First-principles data

When LaSi2TaO8 (I-4m2) (under an applied pressure of 2.5 GPa) is calculated with GGA-PBEsol (remark: without LO-TO splitting), the highest optical phonon frequency at Γ is 1044 cm-1.
We ran GGA-PBEsol on Na2MgSe2 (Ibam) (remark: without LO-TO splitting) and found that its highest optical phonon frequency at Γ is 355 cm-1.
When ordered Sn0.1Ge0.1Si0.8 (R3m) is calculated with PET-OMAD-S (machine-learned potential) (remark: without LO-TO splitting), the highest optical phonon frequency at Γ is 478 cm-1.
When unstrained HfO2 (P21/c) is measured, the highest zone-centre phonon is 773 cm⁻¹ (Raman scattering). When anatase HfO2 (ε_biax = -3% in the (001) plane, all other strains zero) is calculated with GGA-PBE (remark: without LO-TO splitting), the highest optical phonon frequency at Γ is 735 cm-1.
When unstrained SiC (3-layer polytype, F-43m) is measured, the highest zone-centre phonon is 795 cm⁻¹ (Raman). We ran CHGNet 0.3.0 (machine-learned potential) on 2H-SiC (P63mc) (+1.5% isotropic strain within the (0001) plane) (remark: without LO-TO splitting) and found that its highest optical phonon frequency at Γ is 738 cm-1.
When KNaH2 (P4/mmm) (+3% shear strain between [110] and [001]) is calculated with DFT-LDA (remark: without LO-TO splitting), the highest optical phonon frequency at Γ is 856 cm-1.
Experimentally, RbBr (Fm-3m) has a highest zone-centre phonon of 88 cm⁻¹ (film, far-infrared transmission). We ran DFT-LDA on RbBr (Pm-3m) (sheared by +4.5% between the [001] and [110] axes) (remark: without LO-TO splitting) and found that its highest optical phonon frequency at Γ is 103 cm-1.
We ran SevenNet-0 (machine-learned potential) on BaTiTe2H2 (Pmm2) (remark: without LO-TO splitting) and found that its highest optical phonon frequency at Γ is 1822 cm-1.
We ran SevenNet-l3i5 (machine-learned potential) on Cs4IrPtF12 (P-3m1) (remark: without LO-TO splitting) and found that its highest optical phonon frequency at Γ is 540 cm-1.
When CaCu3Zn2 (Cmmm) is calculated with PET-MAD-S 1.6 (machine-learned potential) (remark: without LO-TO splitting), the highest optical phonon frequency at Γ is 241 cm-1.
We ran PBE+D3(BJ) on MgZnCl4 (P2/m) (remark: without LO-TO splitting) and found that its highest optical phonon frequency at Γ is 332 cm-1.
When ordered Cd0.5Zn0.5Se (P3m1) is calculated with GGA-PBEsol (remark: without LO-TO splitting), the highest optical phonon frequency at Γ is 210 cm-1.
When CdAl2HfO6 (P-3m1) (+3% biaxial strain in the (0001) plane) is calculated with GGA-PBE (remark: without LO-TO splitting), the highest optical phonon frequency at Γ is 916 cm-1.
We ran CHGNet 0.3.0+D3(BJ) (machine-learned potential) on BPS4 (I222) (+3.6% isotropic strain within the (001) plane) (remark: doubtful: it relaxed to a cell whose proportions differ from the given one's by over 8%; without LO-TO splitting) and found that its highest optical phonon frequency at Γ is 546 cm-1.
We ran PET-MAD-S 1.6+D3(BJ) (machine-learned potential) on P4SeS5 (Cm) (remark: without LO-TO splitting) and found that its highest optical phonon frequency at Γ is 459 cm-1.
As measured, ZrSiO4 (zircon, tetragonal, I41/amd) has a highest zone-centre phonon of 1008 cm⁻¹ (Raman spectroscopy). We ran rigid-ion Morse (force field) on ZrSiO4 (F-43m) (remark: without LO-TO splitting) and found that its highest optical phonon frequency at Γ is 1073 cm-1.